{"formula": "tantalum(IV) sulfide", "case": "two-dimensional structure, under an in-plane biaxial strain of +0.75%", "xc": "DFT-PBEsol", "mean nearest-neighbour (NN) spacing [Å]": 2.465, "distance between the outermost atomic planes [Å]": 3.052, "shortest Ta–neighbor distance in the first coordination shell [Å]": 2.465, "distance from Ta to its farthest first-shell neighbor [Å]": 2.465}
{"formula": "orthorhombic Si₂TaZr", "sg": "Pmm2, orthorhombic", "case": "under an applied pressure of 2.5 GPa", "xc": "DFT (r2SCAN)", "calculated band gap [eV]": 0.00}
{"formula": "h-Al₂Ti", "case": "uniaxial strain ε = +1% along [010]", "xc": "DFT-PBE", "remark": "without LO-TO splitting", "highest-frequency Γ mode without LO–TO splitting [cm^-1]": 347}
{"formula": "B2 CaCd", "sg": "Pm-3m", "xc": "DFT (r2SCAN)", "ΔE_f [eV atom⁻¹]": -0.38}
{"formula": "hexagonal ordered W₀.₂₅Mo₀.₇₅S₂", "sg": "P-6m2, hexagonal", "case": "biaxially strained by -1.6% in the (0001) plane", "xc": "GFN1-xTB (tight binding)", "remark": "doubtful: it relaxed to a cell whose proportions differ from the given one's by over 8%", "lowest zone-center optical phonon frequency (negative if imaginary) [cm^-1]": 15.24}
{"formula": "orthorhombic Ba₂O₆SnTi", "sg": "Pmm2, orthorhombic", "case": "lattice fixed to that of Pb₂SnTiO₆", "xc": "DFT (r2SCAN)", "calculated direct band gap [eV]": 3.266}
{"formula": "V3Se4", "sg": "C2/m", "case": "+1% biaxial strain in the (001) plane", "xc": "PET-OMat-S (machine-learned potential)", "average volume per atom [Å^3/atom]": 18.3, "expt.": "unstrained V3Se4 (C2/m): volume = 18.24 Å³/atom (diffraction)"}
{"formula": "monoclinic ordered Ba₀.₅Ca₀.₅Si₂", "sg": "P2/m, monoclinic", "case": "+2% axial strain along [010] at fixed cross-section", "xc": "DFT-PBE", "calculated band gap [eV]": 0.00}
{"formula": "monoclinic ordered InTe₀.₅Se₀.₂₅S₀.₂₅", "sg": "Cm, monoclinic", "xc": "PET-OMAD-S (machine-learned potential)", "average volume per atom [Å^3/atom]": 28.2}
{"formula": "monoclinic Nb₂O₉Rb₃Ta", "sg": "Cm, monoclinic", "xc": "HSE06@PBE", "calculated band gap [eV]": 4.06}
{"formula": "orthorhombic ordered Na₀.₂₅Rb₀.₇₅H", "sg": "Pmmm, orthorhombic", "case": "Pmm2 ordered phase", "xc": "DFT-PBE", "average volume per atom [Å^3/atom]": 24.4}
{"formula": "orthorhombic As₂GaIn₂Sb", "sg": "Imm2, orthorhombic", "xc": "DFT-PBEsol", "lowest zone-center optical phonon frequency (negative if imaginary) [cm^-1]": 48.31}
{"formula": "rock-salt thallous bromide", "case": "uniaxial strain ε = -1.2% along [001]", "xc": "DFT-PBE", "remark": "without LO-TO splitting", "highest-frequency Γ mode without LO–TO splitting [cm^-1]": 53, "expt.": "unstrained TlBr (Pm-3m): zone-centre TO phonon = 43 cm⁻¹ (infrared reflectivity oscillator fit)"}
{"formula": "epsilon-iron monosilicide", "sg": "P2₁3, cubic", "case": "biaxially strained by +1% in the (111) plane", "xc": "hybrid DFT (HSE06)", "remark": "doubtful: the k-points may have missed a band edge, or a crossing of bands", "calculated direct band gap [eV]": 1.450, "expt.": "unstrained FeSi (cubic FeSi (B20), P213): smallest direct gap = 0.07 eV (single crystal, 7 K, spectroscopic ellipsometry)"}
{"formula": "orthorhombic CFeRuS", "sg": "Pmn2₁, orthorhombic", "xc": "hybrid DFT (HSE06)", "highest spin magnetic moment among all atomic sites [Bohr magnetons]": 2.600}
{"formula": "RbNaTiF6", "sg": "F-43m", "xc": "r2SCANh", "calculated band gap [eV]": 6.38}
{"formula": "tetragonal Si₂Sn", "sg": "I4/mmm, tetragonal", "xc": "DFT (r2SCAN)", "electronic density of states near the Fermi level (within about 0.2 eV) [states/eV per atom]": 0.450, "avg. Fermi velocity v_F [10⁵ m/s]": 12.37, "relative energy vs. the I41/amd polymorph [meV atom⁻¹]": 184.4}
{"formula": "orthorhombic NbSbSe₄", "sg": "Cmmm, orthorhombic", "xc": "DFT-PBEsol", "electronic density of states near the Fermi level (within about 0.2 eV) [states/eV per atom]": 0.363}
{"formula": "tetragonal Al₄C₄Th", "sg": "I4/m, tetragonal", "xc": "PET-OMat-S (machine-learned potential)", "ΔE_f [eV atom⁻¹]": -0.24}
{"formula": "monoclinic ordered CdS₀.₅Se₀.₂₅Te₀.₂₅", "sg": "Cm, monoclinic", "xc": "DFT-PBEsol", "shortest Cd–neighbor distance in the first coordination shell [Å]": 2.537, "distance from Cd to its farthest first-shell neighbor [Å]": 2.767}
{"formula": "rhombohedral ordered In₀.₅GaAl₀.₅O₃", "sg": "R3, rhombohedral", "xc": "DFT-PBE", "remark": "doubtful", "m_h* (harmonic average over directions) [mₑ]": 1.480}
{"formula": "CsCl-type HgLa", "sg": "Pm-3m, cubic", "xc": "PET-OMAD-S (machine-learned potential)", "remark": "without LO-TO splitting", "highest-frequency Γ mode without LO–TO splitting [cm^-1]": 80}
{"formula": "cubic indium(III) nitride", "xc": "hybrid DFT (HSE06)", "calculated direct band gap [eV]": 0.397, "expt.": "band gap = 0.61 eV (zincblende, direct)"}
{"formula": "cubic sodium hexafluoroantimonate(V)", "sg": "Fm-3m, cubic", "xc": "PET-OMAD-S (machine-learned potential)", "average volume per atom [Å^3/atom]": 18.8, "expt.": "volume = 17.13 Å³/atom (diffraction)"}